Calculated properties

Formula	Symmetry	System	Method	Remark	Result	expt.
HfAu₄	I4/m	+0.5% uniaxial strain along [001]	r2SCAN+SOC	-	volume 17.7 Å³ per atom	-
TiVCSi	Pmm2	-	DFT (PBEsol)	without LO-TO splitting	top zone-centre optical mode 743 cm^-1	-
TiAu2	I4/mmm	+2.4% uniaxial strain along [100]	PBEsol+DMFT	-	maximum dynamically screened moment of a d shell in the paramagnetic state 0.406 μB; maximum instantaneous local moment of a d shell 1.685 μB; ratio of the quasiparticle effective mass to the band mass 1.482	-
WSi₂C₃	Imm2	-	rSCAN	-	density of states within about 0.2 eV of the Fermi energy 0.379 states/eV per atom	-
MgIn₂ZrN₄	I4̄2m	-	r2SCAN meta-GGA	-	volume 14.9 Å³ per atom	-
ScCuGe	P6̄2m	-	r2SCAN+rVV10	-	E_f -0.72 eV per atom	-
Li₃TaO₄	C2/m	-	r2SCAN meta-GGA	-	calculated band gap 3.09 eV	Li3TaO4 (alloy, Fm-3m): band gap 4.65 eV
Pb₄SnSTe₄	R3̄m	+1% biaxial strain in the (10-10) plane	DFT (PBEsol)	-	volume 31.6 Å³ per atom	-
Mg2AgInSe4	I-42m	-0.75% biaxial strain in the (100) plane	DD-r2SCANH	-	calculated band gap 2.69 eV	-
Sr₂LaNbO₆	C2/m	-	EV93	-	relative permittivity ε_r (electronic contribution, averaged over directions) 4.491; static refractive index n(0) averaged over directions 2.119	-
rutile-type ZrO₂	P4₂/mnm	at 8 GPa	PET-OMat-S (machine-learned potential)	-	volume 12.6 Å³ per atom	ZrO2 (P21/c) at ambient pressure: volume 11.74 Å³/atom (diffraction)
InGa₄N₅	I4̄m2	-	HSE06 hybrid DFT	-	calculated minimum direct band gap 2.165 eV	In0.20Ga0.80N (alloy, P63mc): band gap 2.4 eV (film, 298 K, n-type, corrected for Fermi energy using interpolated electron mass, resonant Raman scattering)
Ruddlesden–Popper Sr₃Ti₂O₇	I4/mmm	+0.75% shear strain between [100] and [001]	DFT (PBEsol)	without LO-TO splitting	top zone-centre optical mode 683 cm^-1	-
RuSi	Pnma	on the lattice of NiSi	optB88-vdW	-	density of states within about 0.2 eV of the Fermi energy 0.691 states/eV per atom	-
In5P2As3	I-4m2	-	PBE0	-	calculated band gap 1.12 eV	In5P2As3 (alloy, F-43m): band gap 0.79 eV (film, 77 K, photoluminescence)
LiO8	C2	-	DFT (PBEsol)	-	volume 10.3 Å³ per atom	-
LuSc₂InN₄	P4/mmm	-	DFT (PBEsol)	doubtful	directionally averaged hole effective mass (harmonic mean) 0.206 m_0	-
PtSeS	P2/m	-	r2SCAN+rVV10	-	calculated minimum direct band gap 0.894 eV	-
rutile HfO₂	-	-2% biaxial strain in the (001) plane	HSEsol	-	calculated band gap 5.62 eV	unstrained HfO2 (monoclinic, P21/c): band gap 5.7 eV
Ba3Hf2ZrO9	P-3m1	-	DFT (PBEsol)	-	Voigt–Reuss–Hill shear modulus 103.2 GPa; Young's modulus E in the Hill approximation 256.8 GPa; c11 299.5 GPa; c12 95.04 GPa; c13 107.3 GPa	-
SrH₄O₂Cl₂	C2/m	-	DFT-LDA	-	low-frequency dielectric constant 5.1	-
CsNa₂Sc₃Se₆	Cm	-	HISS+SOC	-	calculated band gap 2.65 eV	-
PdAlTe₄	C2/m	-	PET-OMAD-S (machine-learned potential)	-	lowest optical phonon frequency at Γ (imaginary shown as negative) 49.71 cm^-1	-
NaLaO₂	R3m	-	DFT (PBEsol)	-	volume 16.8 Å³ per atom	-